DFT-PBEsol run on BiAsTe3 (space group #11) finished: energy of formation = -0.07 eV/atom
SevenNet-l3i5 (machine-learned potential) run on AgNaMnTe2 (space group #22) finished: energy of formation = -0.34 eV/atom
DFT (LDA) run on TaNbCo3Ni3 (space group #38) (remark: doubtful: it includes the strain energy of another functional's geometry) finished: energy of formation = -0.34 eV/atom
DFT-HSE06 run on Cu2ZnSnSeTe3 (space group Ama2) (remark: doubtful: it includes the strain energy of another functional's geometry) finished: energy of formation = -0.38 eV/atom
DFT-PBEsol run on Pd12CuSn3 (space group P4/mmm) finished: energy of formation = -0.40 eV/atom
DFT (LDA) run on Pb2Hg3S4Se (space group #160) (remark: doubtful: it includes the strain energy of another functional's geometry) finished: energy of formation = -0.36 eV/atom
PET-MAD-S 1.6 (machine-learned potential) run on Sc2Au2Cd3 (space group #12) finished: energy of formation = -0.51 eV/atom
rev-vdW-DF2 run on Zr3Te2 (space group #139) finished: energy of formation = -0.74 eV/atom
TM run on TiNi3Ge2 (space group P63/mmc) (remark: doubtful: it includes the strain energy of another functional's geometry) finished: energy of formation = -0.54 eV/atom
vdW-DF run on PdSnSe3 (space group #12) (remark: doubtful: it includes the strain energy of another functional's geometry) finished: energy of formation = -0.23 eV/atom
RPA@PBEsol run on NbTiMoCo (space group #99) (remark: doubtful: it includes the strain energy of another functional's geometry) finished: energy of formation = -0.13 eV/atom
DFT-r2SCAN run on Ge2CuS3 (space group P-3m1) finished: energy of formation = -0.17 eV/atom
DFT-r2SCAN run on Lu4Te3S4 (space group #12) finished: energy of formation = -1.88 eV/atom
RPA@r2SCAN run on cubic perovskite calcium manganese oxide (remark: not the ground state) finished: energy of formation = -2.44 eV/atom; vs experiment: CaMnO3 (Pnma): formation enthalpy -1238 kJ/mol (powder)
DFT-PBEsol run on Cd2HgSe3 (space group #139) finished: energy of formation = -0.34 eV/atom
SOGGA11 run on Hg3ZnS4 (space group #38) finished: energy of formation = -0.27 eV/atom
DFT-PBEsol run on Rh3Ag2In (space group #123) finished: energy of formation = 0.15 eV/atom
DFT-PBEsol run on Si7C3 (space group #8) finished: energy of formation = 0.25 eV/atom
r2SCAN+rVV10 run on Ge2H7NS (space group #9) finished: energy of formation = -0.13 eV/atom
DFT-HSE06 run on Zr4Mn2Ir4NiPtAl4 (space group #121) (remark: doubtful: it includes the strain energy of another functional's geometry) finished: energy of formation = -0.73 eV/atom
DFT-PBEsol run on K2PbAs2 (space group #72) finished: energy of formation = -0.23 eV/atom
DFT-HSE06 run on BaSr4Ca4 (space group #139) finished: energy of formation = 0.01 eV/atom
optB88-vdW run on SrPtBr6 (space group #166) (remark: doubtful: it includes the strain energy of another functional's geometry) finished: energy of formation = -1.24 eV/atom
MACE-MPA-0 (machine-learned potential) run on Li2HgSiSe3Te (space group #1), P1 ordering, 50% unlike pairs finished: energy of formation = -0.65 eV/atom